PET-OMAD-S (machine-learned potential) gives ordered Cd0.625Hg0.375Te (Cm, No. 8) a B_0 of 40 GPa.
SCAN predicts that HfRuNiSi2 (I-4m2, No. 119) has a density of states within about 0.2 eV of the Fermi energy of 0.418 states/eV per atom.
DFT (PBE) gives KAgAlF5 (Pmmm, No. 47) (+3.38% shear strain between [001] and [100]) (remark: doubtful) a hole conductivity effective mass (directional harmonic mean) of 5.023 m_0.
SevenNet-0 (machine-learned potential) predicts that V6CN2 (P312, No. 149) has an enthalpy of formation of -0.8 eV/atom.
PBE+U gives Gd3Ni3Zn (Cmcm) a highest spin magnetic moment among all atomic sites of 6.980 Bohr magnetons.
HSE06@PBE predicts that strontium hafnate (Cmcm, No. 63) (-0.5% uniaxial strain along [100]) has a computed direct gap E_g,dir of 5.739 eV. In the lab, SrHfO3 (Pnma) shows a band gap of 6.1 eV (film, spectroscopic ellipsometry).
PET-OMat-S (machine-learned potential) gives CuZnO2 (Cm, No. 8) (at 12 GPa) a cell volume per atom of 11 A^3/atom.
DFT (PBE) predicts that ordered Ga1.5Al0.5O3 (Cm, No. 8) (-1.6% biaxial strain in the (100) plane) has a maximum first-shell bond length around gallium of 2.107 angstrom and a strain perpendicular to the (100) plane of 1.910 %.
r2SCAN+SOC predicts that TaWGe2Si2 (Amm2) has a density of states within about 0.2 eV of the Fermi energy of 0.232 states/eV per atom.
rSCAN gives In2Al3PSb4 (R3m) a cell volume per atom of 30 A^3/atom.
GFN1-xTB (tight binding) predicts that Nb2MoReS8 (Pmm2, No. 25) (-1.6% uniaxial strain along [100]) has a density of states within about 0.4 eV of the Fermi energy of 0.351 states/eV per atom, a strain energy of 1.658 meV/atom and a uniaxial stress (tension positive) of -2.206 GPa.
GW (G0W0 from PBE) gives ordered GaP0.5As0.5 (P3m1, No. 156) (-2% biaxial strain in the (10-10) plane) a computed VBM–CBM gap of 1.4 eV. In experiments on unstrained GaP0.5As0.5 (alloy, F-43m), the band gap is 2.0 eV (300 K).